Computed values

With MACE-MPA-0 (machine-learned potential), we obtain for Pb3ZrTi2O9 (space group Cmm2) a Hill shear modulus of 33.13 GPa and a modulus of elasticity (Hill average) of 85.49 GPa.
Calculations on tetragonal TaVS5 (space group #107) with r²SCAN yield a density of states within about 0.2 eV of the Fermi energy of 0.554 states/eV per atom.
Calculations on orthorhombic Pd3Zn3Al2 (space group #25) (at 3 GPa) with GGA-PBE yield a volume per atom of 14.4 Å³/atom.
With PBE+D3(BJ), we obtain for ZnO (space group P42/mnm) a volume per atom of 12.7 Å³/atom. In the lab, ZnO (P63mc) shows a volume of 11.80 Å³/atom (diffraction).
With GGA-PBE, we obtain for tetragonal WVO4 (space group #119) (on the lattice of TiVO4) a density of states within about 0.2 eV of the Fermi energy of 0.529 states/eV per atom, a spin polarization near the Fermi level of 70.03 % and a largest atomic spin magnetic moment of 1.933 μ_B.
With GGA-PBEsol, we obtain for tetragonal Re3Mn3In2C2 (space group #99) (remark: not the ground state) a net spin moment of 0.65 μB/atom.
With PET-OMAD-S (machine-learned potential), we obtain for K2SeBr6 (space group Fm-3m) (+0.5% biaxial strain in the (001) plane) a strain energy of 0.078 meV per atom and a direction-averaged in-plane stress σ_ip (positive for tension) of 0.086 GPa.
Calculations on zinc-blende InP (space group F-43m) with rSCAN yield a bulk modulus of 69 GPa. As measured, it has a bulk modulus of 71.1 GPa (zincblende, ultrasonic).
Calculations on rutile germanium dioxide with MACE-MPA-0 (machine-learned potential) yield a volume per atom of 9.7 Å³/atom. Measurements on it find a volume of 9.26 Å³/atom (diffraction).
With GFN1-xTB (tight binding), we obtain for SnSi3 (space group Fmm2) (+5.4% shear strain between [100] and [001]) a strain energy of 5.808 meV per atom and a shearing stress of 1.357 GPa.
With r2SCAN+D3(BJ), we obtain for ScB5N6 (space group P-62m) (on the lattice of AlB5N6) a m_e* of 0.70 m_0.
Calculations on hexagonal WMo2SnSe8 (space group #187) with GFN1-xTB (tight binding) (remark: doubtful: it relaxed to a cell whose proportions differ from the given one's by over 8%; without LO-TO splitting) yield a highest phonon wavenumber at q = 0 (without LO–TO splitting) of 292 cm^-1.